DFT results

r2SCAN+rVV10 predicts that Tl2MnCl5Br [I4mm] (on the lattice of Cs2MnCl5Br) has a highest spin magnetic moment among all atomic sites of 3.038 μB.
DFT-r2SCAN predicts that LiBrF4 [I-4] has a static k value of 4.9.
DFT-PBEsol predicts that 21R-SiC (+2.4% [1-100] uniaxial strain) (remark: without LO-TO splitting) has a highest Γ-point phonon frequency of 930 cm⁻¹. As measured, unstrained SiC (3C (zinc blende), F-43m) has a highest zone-centre phonon of 797.5 cm⁻¹ (292 K, FTIR reflectance).
DFT-HSE06 predicts that PtPdSi [F-43m] has a bulk modulus K of 203 GPa.
DFT-r2SCAN gives In2GaAl2Sb5 [R3m] (at 2 GPa) a change in cell volume of -3.628 %.
rSCAN gives RbNaTeI6 [P312] (remark: doubtful: it includes the strain energy of another functional's geometry) a formation energy per atom of -0.92 eV per atom.
MACE-MPA-0 (machine-learned potential) gives YZrIr2Ga [F222] a highest Gamma-point phonon wavenumber of the calculated cell of 233.0 cm⁻¹.
HSE06+BSE gives post-perovskite MgGeO3 [Cmcm] ((100) in-plane biaxial strain of +1%) a BSE refractive index at 589 nm of 1.992. In experiments on unstrained MgGeO3 (phase not stated), the refractive index is 1.755 (at 589 nm, middle principal value).